Computed values

- RbSiNH4F14 (I-4): G0W0 from r²SCAN lowest direct Eg^QP (G0W0 from r2SCAN) 10.40 eV, Eg,dir − Eg (G0W0 on r2SCAN) 0.00 eV
- CoAl2Ge (C2/m, no. 12), spin polarization neglected: DFT-r2SCAN density ρ 5.44 g cm⁻³, cohesive energy Ec 4.09 eV atom⁻¹, density of states at the Fermi level 0.345 per eV per atom
- KClF4 (I4/mcm, no. 140): DFT-r2SCAN shear modulus of elasticity 8 GPa, Young's modulus 22 GPa
- Nb4As3 (Cmcm, no. 63), (130)-oriented surface: DFT-r2SCAN surface energy 1.6 J m-2
- SrSc3As3 (C2/m, no. 12): DFT-r2SCAN (remark: the magnetic order is undecided) largest atomic magnetic moment 0.12 μB, volume magnetization μ0M 0.02 T, magnitude of the spin polarization at the Fermi level 13 %, ferromagnetic stabilization energy relative to the lowest competing magnetic order 2 meV per magnetic atom
- YMoB4 (Pbam, no. 55): r²SCAN+rVV10 net magnetic moment μ 0.0 Bohr magnetons per atom
- Sc3MnC4 (Immm, no. 71): DFT-PBEsol calculated electronic band gap 0.0 eV
- Sr2Gd2O5 (P4/mmm, no. 123): DFT-r2SCAN mean atomic volume 17 Å^3/atom
- CaTiSe2 (C2/m, no. 12): DFT-r2SCAN mean atomic volume 22 Å^3/atom
- Ti5Co2NiC5 (Pmma): DFT-PBEsol (remark: the magnetic order is undecided) largest atomic magnetic moment 1.32 μB, volume magnetization μ0M 0.32 T, magnitude of the spin polarization at the Fermi level 55 %, ferromagnetic stabilization energy relative to the lowest competing magnetic order 1 meV per magnetic atom
- CaMnFeNbN4 (P-42_1m, no. 113), (101)-oriented surface: DFT-r2SCAN surface energy 1.4 J m-2
- CaNbO3 (R3c, no. 161), (11-20)-oriented surface: DFT-r2SCAN surface energy 1.2 J m-2
- WFe (Pm-3m, no. 221): DFT-r2SCAN mean atomic volume 14 Å^3/atom
- Zn3Fe2Al4Te12 (I-42m, no. 121): DFT-r2SCAN bulk modulus B 34 GPa
- WP2Se7 (P-1, no. 2): r²SCAN+rVV10 mean atomic volume 26 Å^3/atom
- Al2WN4 (P6_3/mmc, no. 194): DFT-r2SCAN calculated min. direct gap 1.33 eV
- Cr3S4 (Cmcm, no. 63): DFT-r2SCAN mean atomic volume 17 Å^3/atom [experiment: Cr3S4 (C2/m): volume = 15.71 Å³/atom (diffraction)]
- Ta3AgSi (Cm, no. 8): DFT-r2SCAN mean atomic volume 17 Å^3/atom
- VHBr (Pmmn): r²SCAN+rVV10 shear modulus of elasticity 18 GPa, Young's modulus 46 GPa
- CdZn3Si4As8 (P-4, no. 81), light: 638, lifetime: 1, gap: HSE06, bands: semilocal, shift: 0.16: a photovoltaic cell's simulation (drift-diffusion from r²SCAN and HSE06, with an input set by hand) (remark: with an input set by hand) monochromatic cell efficiency η at 638 nm 45.6 %, open-circuit voltage under 638 nm laser illumination 1.38 V, short-circuit current density Jsc normalized to laser irradiance at 638 nm 447 mA/W, FF under 638 nm laser irradiation 74 %
- Bi2WTe5 (P-1, no. 2): r²SCAN+rVV10 density ρ 8.08 g cm⁻³, decomposition energy (negative if stable) 39 meV per atom, cohesive energy Ec 3.42 eV atom⁻¹, density of states at the Fermi level 0.07 per eV per atom
- Zr4TaNbN6 (R3m): DFT-r2SCAN net magnetic moment μ 0.0 Bohr magnetons per atom
- CO2 (P4_2/mnm, no. 136): DFT-r2SCAN shear modulus of elasticity 4 GPa, Young's modulus 10 GPa [experiment: CO2 (solid, Pa-3): Young's modulus = 13.12 GPa (80 K)]
- FeO(OH) (R3m, no. 160): r²SCAN+U largest atomic magnetic moment 3.97 μB, volume magnetization μ0M 0.00 T, ferromagnetic stabilization energy relative to the lowest competing magnetic order -38 meV per magnetic atom [experiment: FeO(OH) (Pnma): ordered moment = 3.8 μB (powder, for Fe, quoted from Bocquet and Kennedy); FeO(OH) (α, goethite, Pnma): saturation magnetisation = 0.0025 T (298 K, approximate, weak ferromagnetism of antiferromagnet)]
- K3NaAg4(NO3)4F4 (P1, no. 1): DFT-r2SCAN density ρ 3.70 g cm⁻³, decomposition energy (negative if stable) 26 meV per atom, cohesive energy Ec 3.62 eV atom⁻¹
- TiGeMoO6 (P-42_1m, no. 113): r²SCAN+U E_f -2.4 eV atom⁻¹
- AlSi3 (Imma): DFT-r2SCAN net magnetic moment μ 0.0 Bohr magnetons per atom
- LiBePO4 (R3): DFT-r2SCAN calculated electronic band gap 7.1 eV
- Pt2MoO7 (C2), (100) surface: DFT-r2SCAN IP 7.1 eV
- Hg3BeS4 (P1, no. 1): r²SCAN+rVV10 net magnetic moment μ 0.0 Bohr magnetons per atom
- NaMgTiTaO6 (R3): DFT-PBEsol calculated min. direct gap 3.43 eV
- Ba3Fe4Pd2As6 (I4/mmm, no. 139): DFT-r2SCAN E_f -0.7 eV atom⁻¹